Calculated properties

| Formula | Space group | Case | Theory | Remark | Result | observed |
|---|---|---|---|---|---|---|
| LiAu2Sb2 | I4/mmm, No. 139 | - | PBEsol | - | density of states within about 0.2 eV of the Fermi level 0.280 states/eV per atom | - |
| CrMoN2 | Pnnm, No. 58 | - | r2SCAN | doubtful: it includes the strain energy of another functional's geometry | energy relative to the Cc order 14.73 meV/atom | - |
| Al4B4N7As | Pm, No. 6 | - | TPSS | - | density of states within about 0.4 eV of the Fermi level 0.056 states/eV per atom | - |
| PdNiSi2 | P21/m | - | PBEsol | - | density of states within about 0.2 eV of the Fermi level 0.310 states/eV per atom | - |
| SbFeO2F2 | C2/c, No. 15 | P = 8 GPa | LDA | - | net magnetic moment 0.00 μB/atom | - |
| Mo4N3 | I4/mmm, No. 139 | - | PBEsol | - | density 9.422 g/cm³; mean distance to the nearest neighbour 2.106 Å; lattice constant a 4.229 Å; lattice constant c 8.394 Å; mean distance from the Mo site to its first shell of neighbours 2.122 Å | - |
| beta′-NbRu | - | applied [110]–[001] shear of +2.4% | PBEsol | - | density of states within about 0.2 eV of the Fermi level 1.151 states/eV per atom; mean Fermi velocity 4.652 10⁵ m/s; energy relative to the unstrained cell 1.508 meV/atom; shear stress 1.313 GPa | - |
| Cd3MnO4 | Pm-3m, No. 221 | -4.5% axial strain in the [001] direction | PBEsol | - | calculated band gap 0.00 eV | - |
| Pb2STe | C2/m, No. 12 | +3% axial strain in the [001] direction | PET-OMat-S (machine-learned potential) | - | energy relative to the unstrained cell 3.808 meV/atom; uniaxial stress, positive in tension 1.348 GPa | - |
| SrAl2ZrO6 | R32, No. 155 | - | PBEsol | - | mean electron effective mass 1.50 m_e | - |
| LiMnSeTe | Cm, No. 8 | -3% axial strain in the [100] direction | PBEsol | - | lattice constant a 7.531 Å; lattice constant b 3.334 Å; lattice constant c 8.168 Å; density 4.665 g/cm³; mean distance to the nearest neighbour 2.500 Å; shortest distance from Se to its first shell of neighbours 2.430 Å | - |
| Ge3N4 (germanium(IV) nitride) | P31c, No. 159 | (0001)-plane biaxial strain: -1.6% | PBEsol | - | energy relative to the unstrained cell 6.994 meV/atom; mean in-plane stress, positive in tension -5.660 GPa | - |
| Fe6CuSn4 | R-3m | at 5 GPa | PET-OMat-S (machine-learned potential) | - | volume 15.1 Å³/atom | - |
| WTaSi4 | Cmme, No. 67 | - | SCAN | - | density of states within about 0.4 eV of the Fermi level 0.225 states/eV per atom | - |
| CsYF4 | R-3m, No. 166 | - | PBEsol | - | bulk modulus 54 GPa | - |
| Zn2SSe | R3m, No. 160 | - | PBEsol+D3(BJ) | - | volume 20.8 Å³/atom | - |
| SiGe | P3m1, No. 156 | (0001)-plane biaxial strain: -0.8% | GFN1-xTB (tight binding) | - | lowest optical phonon at the zone centre (negative if imaginary) 47.35 cm⁻¹ | - |
| VCu2Sn | Ama2, No. 40 | - | MACE-MPA-0 (machine-learned potential) | - | volume 14.9 Å³/atom | - |
| Cs2CdF2Cl2 | P4/mmm | - | PBE0 | - | calculated smallest direct gap 5.970 eV | - |
| MnFeNi6 | P4/mmm | - | PBEsol | - | density of states within about 0.2 eV of the Fermi level 0.763 states/eV per atom; spin polarisation near the Fermi level -33.39 %; largest spin moment on one atom 3.211 μB | - |
| Zn2In2S5 | P-3m1, No. 164 | - | LDA | - | volume 18.5 Å³/atom | Zn2In2S5 (R3m): volume 22.00 Å³/atom (diffraction) |
| SnSi3Ge4 | P-43m, No. 215 | (001)-plane biaxial strain: +1% | MACE-MPA-0 (machine-learned potential) | without LO-TO splitting | highest zone-center phonon frequency 295 cm-1 | - |
| zinc-blende HgSe | F-43m | -1.2% biaxial strain in the (111) plane | r2SCANh | - | calculated band gap 0.00 eV | unstrained HgSe (F-43m): band gap 0.0 eV (zero-gap material) |
| FeCl2 (iron(II) chloride) | R-3m, No. 166 | - | r2SCAN | - | density of states within about 0.2 eV of the Fermi level 0.702 states/eV per atom; mean Fermi velocity 1.671 10⁵ m/s; spin polarisation near the Fermi level -100 %; largest spin moment on one atom 3.608 μB | ordered moment 4.2 μB (for Fe, 4.2 K) |